DFT results

| formula | symmetry | system | method | remark | result | observed |
|---|---|---|---|---|---|---|
| SSb₂Sc₂SeTe₄ | No. 44 | - | PET-OMat-S (machine-learned potential) | - | enthalpy of formation -0.44 eV atom⁻¹ | - |
| KTaO3 | Pm-3m | +0.8% biaxial strain in the (111) plane | PBE0 | - | calculated lowest direct bandgap 4.800 eV | unstrained KTaO3 (Pm-3m): smallest direct gap 4.15 eV (295 K, spectroscopic ellipsometry) |
| CdIn4As4S | R3m | - | DFT-PBEsol | - | enthalpy of formation -0.27 eV atom⁻¹ | - |
| Zr2WSiO8 | R3m | - | DFT-PBEsol | - | enthalpy of formation -2.60 eV atom⁻¹ | - |
| Mo₂S₃Se | No. 156 | -3% [0001] uniaxial strain | vdW-DF-cx | - | average volume per atom 17.8 Å3/atom | - |
| Se₅Te | No. 1 | -3% [001] uniaxial strain | DFT-PBEsol | doubtful | static k value 38.2 | - |
| α-beryllium dibromide | - | +3% strain along [001], no Poisson relaxation | HSE06@PBE | - | calculated bandgap energy 6.43 eV | - |
| C₂Nb₄PS | No. 187 | +1.2% equibiaxial strain in (0001) | SevenNet-l3i5 (machine-learned potential) | - | strain energy 2.599 meV/atom; ⟨σ∥⟩ (tension positive) 2.470 GPa | - |
| CdHgSTe | P3m1 | +0.8% biaxial strain in the (0001) plane | revPBE | - | calculated bandgap energy 0.00 eV | - |
| Ge₂SiSn | No. 25 | under 4 GPa | GFN1-xTB (tight binding) | - | average volume per atom 24.3 Å3/atom | - |
| Cl₂F₂K₂Mg | No. 139 | - | PET-MAD-S 1.6 (machine-learned potential) | - | enthalpy of formation -2.70 eV atom⁻¹ | - |
| FHK₂ | No. 123 | - | WC | - | mh* (harmonic average over directions) 1.180 m_0 | - |
| GeO₅W | No. 38 | - | DFT (LDA) | doubtful: it includes the strain energy of another functional's geometry | enthalpy of formation -2.05 eV atom⁻¹ | - |
| Rh-Pd compound RhPd₂ | No. 12 | -0.75% [100] uniaxial strain | DFT-PBE | - | d_max from Rh to its first coordination shell 2.804 Å; avg. transverse strain εT 0.253 % | - |
| Ag₃Br₂Cl₂Li | No. 99 | +2% [100] uniaxial strain | PET-OMAD-S (machine-learned potential) | - | average volume per atom 21.2 Å3/atom | - |
| BiVAs2Cl2 | Pm | on the lattice of LuVAs2Cl2 | DFT-PBE | - | mean density of states in a window of roughly ±0.2 eV centred on EF 0.527 states/eV per atom; near-EF spin polarization 23.99 %; maximum local spin moment 2.197 Bohr magnetons | - |
| SeTe₄Zn₅ | No. 44 | - | TPSS | - | CBM effective mass 0.10 m_0 | - |
| Al₂SSe | No. 160 | - | r2SCAN+D3(BJ) | - | average volume per atom 23.2 Å3/atom | - |
| CaTi2S4 | Imma | - | DFT-PBEsol | - | total magnetic moment per atom 0.27 μ_B/atom | - |
| Al₃AsP₂ | No. 156 | - | DFT-PBEsol | - | mh* (harmonic average over directions) 0.307 m_0; GH 43.63 GPa; Young's modulus (Voigt–Reuss–Hill average) 111.1 GPa; C11 148.7 GPa; C12 52.98 GPa | - |
| SnSi5C6 | P3m1 | +1.5% uniaxial strain along [0001] | MACE-MPA-0 (machine-learned potential) | - | strain energy 3.309 meV/atom; uniaxial stress σ (positive in tension) 6.129 GPa | - |
| AsGa₆P₅ | No. 8 | - | DFT-PBEsol | - | mh* (harmonic average over directions) 0.187 m_0 | - |
| Ta-W-Ni-Cu compound TaWNi₃Cu | No. 160 | - | MACE-MPA-0 (machine-learned potential) | - | C44 90.63 GPa | - |
| wurtzite indium(III) antimonide | - | - | PET-OMAD-S+D3(BJ) (machine-learned potential) | - | average volume per atom 33.3 Å3/atom | InSb (F-43m): volume 34.12 Å³/atom (diffraction) |
| Fe-Pt-Co compound FePtCo₆ | No. 123 | - | DFT-PBEsol | - | mean density of states in a window of roughly ±0.2 eV centred on EF 1.184 states/eV per atom; near-EF spin polarization -60.08 %; maximum local spin moment 2.540 Bohr magnetons | - |
| HfZr4TiN6 | Cm | -2.4% biaxial strain in the (100) plane | optB88-vdW | - | mean density of states in a window of roughly ±0.4 eV centred on EF 0.303 states/eV per atom | - |
| K₂SeBr₆ (potassium hexabromoselenate(IV)) | No. 225 | +1% [111] uniaxial strain | DFT-PBE | doubtful | mh* (harmonic average over directions) 1.167 m_0 | - |
| MgGeSb2 | Pna21 | - | PET-OMat-S+D3(BJ) (machine-learned potential) | - | average volume per atom 31.2 Å3/atom | - |
| tungsten molybdenum sulfide (WMoS₄) | No. 160 | - | GFN1-xTB (tight binding) | doubtful: it relaxed to a cell whose proportions differ from the given one's by over 8% | mh* (harmonic average over directions) 0.663 m_0 | - |
| RuNiGeSi | Pmn21 | - | DFT (LDA) | doubtful: it includes the strain energy of another functional's geometry | enthalpy of formation -0.49 eV atom⁻¹ | - |
| Nb2CAs MAX phase | P63/mmc | +1.2% biaxial strain in the (0001) plane | DFT-r2SCAN | - | mean density of states in a window of roughly ±0.2 eV centred on EF 0.315 states/eV per atom; strain energy 4.386 meV/atom; ⟨σ∥⟩ (tension positive) 4.153 GPa | - |
| Nb-Mn-Fe compound Nb₂MnFe | No. 123 | - | DFT (LDA) | - | mean density of states in a window of roughly ±0.2 eV centred on EF 0.837 states/eV per atom; Fermi velocity averaged over the Fermi surface 3.190 10⁵ m/s; near-EF spin polarization 43.17 %; maximum local spin moment 0.788 Bohr magnetons | - |